First-principles data

* ordered Ge₀.₂₅Si₀.₇₅ (space group P3m1), at 1.5 GPa: LDA average volume per atom 19.7 Å³/atom
* layered CoLiO₂, +4.5% uniaxial strain along [0001]: PBEsol average volume per atom 8.1 Å³/atom [observed: unstrained CoLiO2 (R-3m): volume 8.04 Å³/atom (298 K, diffraction)]
* ordered Mg₀.₄Zn₀.₆O (space group R3m), -2% uniaxial strain along [0001]: PBE average volume per atom 12.2 Å³/atom
* MoSi₆TiZr (space group P2): MACE-MPA-0 (machine-learned potential) average volume per atom 14.7 Å³/atom
* Pb₃SSn₃Te₅ (space group Pmmm), +1.5% uniaxial strain along [001]: r2SCAN average volume per atom 32.6 Å³/atom
* PdPtSi₂ (space group Pmc2₁): PBE average volume per atom 15.3 Å³/atom
* AuF₃Mg (space group Pm-3m): PET-MAD-S 1.6 (machine-learned potential) average volume per atom 12.2 Å³/atom
* ordered In₀.₅Ga₀.₅Te (space group P-6m2), +1.6% biaxial strain in the (0001) plane: PBE+D3(BJ) average volume per atom 33.1 Å³/atom